Simulation summary

PdCu4 (C2/m) / r2SCAN+rVV10 / volume 12 Å³/atom; vs experiment: PdCu4 (P42/m): volume = 12.44 Å³/atom (diffraction)
triclinic Al1 As1 In5 N5 (P1, No. 1), neutral indium vacancy (VIn) (site 3 of 5), 24-atom cell, from the pure elements / r2SCAN (remark: doubtful: a missing or small moment may come from starting with too little spin, or none) / defect formation energy 5.1 eV
trigonal Pt2 Se6 Ta1 (P-3m1, No. 164), tantalum-site vanadium, 1 in 4 / r2SCAN / density of states within about 0.4 eV of the Fermi level 0.203 states/eV per atom / spin polarisation near the Fermi level 19.60 % / net spin moment of the cell 2.899 μB / largest spin moment on one atom 2.245 μB
monoclinic Cr2 Mn1 O8 Ti1 (Cm, No. 8) / HSE06 (remark: doubtful) / mean electron mass 2.58 m_e
rhombohedral Au1 Co1 S2 (R-3m, No. 166) / r2SCAN (remark: doubtful: it includes the strain energy of another functional's geometry) / energy of formation -0.4 eV/atom
orthorhombic Al3 Ni1 Ti1 (Cmcm, No. 63) / PBEsol / density of states within about 0.4 eV of the Fermi level 0.685 states/eV per atom
orthorhombic Ag1 Au4 Pt1 (Cmc21, No. 36) / r2SCAN+SOC (remark: doubtful: it includes the strain energy of another functional's geometry) / energy of formation 0.0 eV/atom
orthorhombic Mo1 O4 P1 (Cmcm, No. 63) / r2SCAN+rVV10 (remark: not the ground state) / largest spin moment on one atom 1.982 μB